Calculated properties

At the DFT (r2SCAN) level, YSc2Al2N5 (R3m) (-3% biaxial strain in the (0001) plane) shows an average volume per atom of 10 Å³/atom.
At the PBEsol+U level, Li1 O2 Y1 (#194) shows an average volume per atom of 15 Å³/atom. Experimentally, Li1 O2 Y1 (P21/c) has a volume of 12.87 Å³/atom (diffraction).
At the HSE06+D3(BJ) level, C14H14N4O4 (P-1) (at 2 GPa) shows an average volume per atom of 8 Å³/atom. In the lab, C14H14N4O4 (P-1) at ambient pressure shows a volume of 9.93 Å³/atom (298 K, diffraction).
At the MACE-MPA-0+D3(BJ) (machine-learned potential) level, As1 La2 N1 (#74) shows an average volume per atom of 23 Å³/atom.
At the DFT (r2SCAN) level, As1 C2 Ti3 (#194) (biaxial ε∥ = -3%, (10-10) plane) shows an average volume per atom of 12 Å³/atom.
At the DFT (PBEsol) level, In2 Rh1 V5 (#115) shows an average volume per atom of 15 Å³/atom.
According to PET-OMat-S (machine-learned potential), Fe1 Mn4 Ni4 (#139) (remark: not the ground state) has an average volume per atom of 11 Å³/atom.
At the rev-vdW-DF2 level, WMo3S7Te (Pm) shows an average volume per atom of 19 Å³/atom.
According to DFT (PBEsol), Mg2 O6 Sb1 Sc1 (#146) has an average volume per atom of 11 Å³/atom.
At the N12 level, MgAg2SiTe4 (I-42m) shows an average volume per atom of 31 Å³/atom.
At the MACE-MPA-0 (machine-learned potential) level, Ca4FeNi2C5 (C2/m) (+3% biaxial strain in the (001) plane) (remark: not the ground state) shows an average volume per atom of 16 Å³/atom.
According to DFT (PBEsol), Co5 Ir4 Ni1 (#187) has an average volume per atom of 12 Å³/atom.